DFT results

IrAl3 (Pm-3n) by GGA-PBE → mean atomic volume 15 A^3/atom
perovskite HfSrS₃ (Pnma, no. 62) by r2SCAN+D3 → mean atomic volume 23 A^3/atom
orthorhombic FeLi₂GeO₄ (Pmn2₁, no. 31) by r2SCAN+U → mean atomic volume 11 A^3/atom
tetragonal MnNiTeO₆ (P4₂nm, no. 102) by r2SCAN+U → mean atomic volume 10 A^3/atom
cubic Be₂Ni₂₁B₆ (Fm3̄m, no. 225) by r²SCAN → mean atomic volume 9 A^3/atom
wulfenite (MoPbO₄) (I4₁/a, no. 88) by r2SCAN+U → mean atomic volume 15 A^3/atom; vs lab value: volume = 14.90 Å³/atom (diffraction)
LaMo4C4 (I4/m) by r²SCAN → mean atomic volume 13 A^3/atom
Ce2Co3Al (R-3m) by GGA-PBE → mean atomic volume 16 A^3/atom
C15 Rh₂Y by GGA-PBE → mean atomic volume 18 A^3/atom; vs lab value: volume = 17.49 Å³/atom (diffraction)
rhombohedral Pt₂CoNaO₆ (R3, no. 146) by r²SCAN → mean atomic volume 13 A^3/atom
tetragonal Mn₂SrSb₂ (I4₁md, no. 109) by r²SCAN → mean atomic volume 28 A^3/atom
orthorhombic Zn₂AuPtTb₂ (Pmc2₁, no. 26) by GGA-PBE → mean atomic volume 20 A^3/atom
Na3MoCl6 (P-31c) by GGA-PBE → mean atomic volume 26 A^3/atom; vs lab value: volume = 25.05 Å³/atom (293 K, diffraction)
monoclinic Ga₂Li₂Se₃S (Pc, no. 7) by GGA-PBE → mean atomic volume 23 A^3/atom
orthorhombic ZrI₂ (Pnma, no. 62) by r2SCAN+rVV10 → mean atomic volume 32 A^3/atom; vs lab value: ZrI2 (P21/m): volume = 31.61 Å³/atom (diffraction)
rhombohedral Ba₂PBr (R3̄m, no. 166) by r²SCAN → mean atomic volume 38 A^3/atom
cubic HgPdV₆ (Pm3̄, no. 200) by r²SCAN → mean atomic volume 15 A^3/atom
tetragonal ZnGeF₆ (P4₂nm, no. 102) by HSE → mean atomic volume 12 A^3/atom
rhombohedral CrPdAgF₆ (R3, no. 146) by r2SCAN+U+rVV10 → mean atomic volume 14 A^3/atom
orthorhombic SnTiS₃ (Pnma, no. 62) by r2SCAN+rVV10 → mean atomic volume 20 A^3/atom
TlF (Pbcm) by r2SCAN+rVV10 → mean atomic volume 21 A^3/atom; vs lab value: volume = 21.68 Å³/atom (diffraction)
cubic IrTi₃ (Pm3̄m, no. 221) by GGA-PBE → mean atomic volume 16 A^3/atom; vs lab value: IrTi3 (Pm-3n): volume = 15.71 Å³/atom (diffraction)
Fe2(OH)F5 (C2) by r2SCAN+U → mean atomic volume 11 A^3/atom
orthorhombic ZnNi₄La (Cmmm, no. 65) by r²SCAN → mean atomic volume 14 A^3/atom
orthorhombic PtTa₄B₄ (Immm, no. 71) by GGA-PBE → mean atomic volume 12 A^3/atom
Ti2Nb3 (C2/m) by GGA-PBE → mean atomic volume 18 A^3/atom
GdMg4Tl3 (P4/mmm) by r²SCAN → mean atomic volume 25 A^3/atom
orthorhombic Zn₃Ni₂Ca₁₃ (Immm, no. 71), non-spin-polarized by r²SCAN → mean atomic volume 32 A^3/atom
CsLiF2 (C2/c) by r²SCAN → mean atomic volume 18 A^3/atom; vs lab value: volume = 17.88 Å³/atom (diffraction)
rhombohedral PdMgO₃ (R3̄, no. 148) by r²SCAN → mean atomic volume 11 A^3/atom
rhombohedral TaRbF₆ (R3̄m, no. 166) by GGA-PBE → mean atomic volume 19 A^3/atom
double perovskite CuCs₂SbCl₆ by r2SCAN+rVV10 → mean atomic volume 27 A^3/atom